{"formula": "orthorhombic ZnSb", "xc": "r2SCAN", "shear modulus [GPa]": 35, "Young's modulus [GPa]": 87, "measured": "shear modulus = 32.16 GPa (single crystal, 300 K, Hill average of ultrasonic elastic constants), Young's modulus = 80.6 GPa (single crystal, 300 K, Hill average of ultrasonic elastic constants)"}
{"formula": "Li2CdCl4", "sg": "Imma", "xc": "r²SCAN+rVV10", "shear modulus [GPa]": 13, "Young's modulus [GPa]": 34}
{"formula": "ThIrSn", "sg": "P-62m", "xc": "r2SCAN", "shear modulus [GPa]": 61, "Young's modulus [GPa]": 159}
{"formula": "monoclinic Nd5 Te6", "sg": "C2/m", "xc": "r2SCAN", "shear modulus [GPa]": 27, "Young's modulus [GPa]": 68}
{"formula": "monoclinic N5 Y4 Zr1", "sg": "C2/m", "xc": "r2SCAN", "shear modulus [GPa]": 139, "Young's modulus [GPa]": 334}
{"formula": "orthorhombic Co1 Mg1 Ni1", "sg": "Imma", "xc": "r2SCAN", "shear modulus [GPa]": 62, "Young's modulus [GPa]": 161}
{"formula": "tetragonal Be1 Cu2 S4 Si1", "sg": "I-42m", "xc": "r²SCAN+rVV10", "shear modulus [GPa]": 45, "Young's modulus [GPa]": 117}
{"formula": "orthorhombic Hf3 La1 N5", "sg": "Cmcm", "xc": "r2SCAN", "shear modulus [GPa]": 124, "Young's modulus [GPa]": 311}
{"formula": "ZnGa2SiP4", "sg": "I-42m", "xc": "r²SCAN+rVV10", "shear modulus [GPa]": 59, "Young's modulus [GPa]": 145}
{"formula": "orthorhombic Al3 Ti2 Zn3", "sg": "Pmmm", "xc": "r²SCAN+rVV10", "shear modulus [GPa]": 88, "Young's modulus [GPa]": 212}
{"formula": "SrAcIn4Bi4", "sg": "P-3m1", "xc": "r²SCAN+rVV10", "shear modulus [GPa]": 7, "Young's modulus [GPa]": 19}
{"formula": "tetragonal Au2 Ba1 S2", "sg": "I41/amd", "xc": "r²SCAN+rVV10", "shear modulus [GPa]": 11, "Young's modulus [GPa]": 30}
{"formula": "SrPbTi2O6", "sg": "Amm2", "xc": "r2SCAN", "shear modulus [GPa]": 65, "Young's modulus [GPa]": 163}
{"formula": "hcp Tc", "xc": "r2SCAN", "shear modulus [GPa]": 131, "Young's modulus [GPa]": 346, "measured": "shear modulus = 123 GPa (hcp, polycrystal, 298 K), Young's modulus = 322 GPa (hcp)"}
{"formula": "TiCoSi", "sg": "P-62m", "xc": "r2SCAN", "shear modulus [GPa]": 100, "Young's modulus [GPa]": 253}
{"formula": "NaHgPO4", "sg": "Cmcm", "xc": "r2SCAN", "shear modulus [GPa]": 36, "Young's modulus [GPa]": 93}
{"formula": "monoclinic C2 Hf3", "sg": "C2/m", "xc": "r²SCAN+rVV10", "shear modulus [GPa]": 128, "Young's modulus [GPa]": 311}
{"formula": "tetragonal Bi5 Br1 Sr8", "sg": "I-4", "xc": "r²SCAN+rVV10", "shear modulus [GPa]": 18, "Young's modulus [GPa]": 45}
{"formula": "triclinic Ag1 As3 H2 O9", "sg": "P-1", "xc": "r²SCAN+rVV10", "shear modulus [GPa]": 22, "Young's modulus [GPa]": 58}
{"formula": "Co5O8", "sg": "C2/m", "xc": "r2SCAN", "shear modulus [GPa]": 79, "Young's modulus [GPa]": 209}
{"formula": "V6CoSi", "sg": "Pm-3", "xc": "r2SCAN", "shear modulus [GPa]": 102, "Young's modulus [GPa]": 263}
{"formula": "orthorhombic Mg1 O7 V3", "sg": "Pnma", "xc": "r²SCAN+U", "shear modulus [GPa]": 40, "Young's modulus [GPa]": 104}
{"formula": "monoclinic ZnH2C4O4", "sg": "C2/c", "xc": "r2SCAN", "shear modulus [GPa]": 11, "Young's modulus [GPa]": 28}
{"formula": "monoclinic Eu3 Nb1 O6", "sg": "P21/c", "xc": "r2SCAN", "shear modulus [GPa]": 60, "Young's modulus [GPa]": 158}
{"formula": "monoclinic C6 Ti5 W1", "sg": "C2/m", "xc": "r2SCAN", "shear modulus [GPa]": 215, "Young's modulus [GPa]": 515}
{"formula": "tetragonal Fe2 Pd5", "sg": "I4/mmm", "xc": "r2SCAN", "shear modulus [GPa]": 63, "Young's modulus [GPa]": 169}
{"formula": "monoclinic Pb6 Se5", "sg": "C2/m", "xc": "r²SCAN+rVV10", "shear modulus [GPa]": 17, "Young's modulus [GPa]": 46}
{"formula": "tetragonal ordered In0.5Ga0.5N", "sg": "I-42d", "xc": "r2SCAN", "shear modulus [GPa]": 79, "Young's modulus [GPa]": 204}
{"formula": "tetragonal Cd2 S4 Si1", "sg": "I-4", "xc": "r2SCAN", "shear modulus [GPa]": 20, "Young's modulus [GPa]": 51}
{"formula": "Ti2TlC", "sg": "P63/mmc", "xc": "PBEsol", "shear modulus [GPa]": 97, "Young's modulus [GPa]": 237}
{"formula": "cubic Cu1 Pd6 Te1", "sg": "Fm-3m", "xc": "r2SCAN", "shear modulus [GPa]": 28, "Young's modulus [GPa]": 78}
{"formula": "AgMg2AlS4", "sg": "Pmn21", "xc": "r2SCAN", "shear modulus [GPa]": 21, "Young's modulus [GPa]": 56}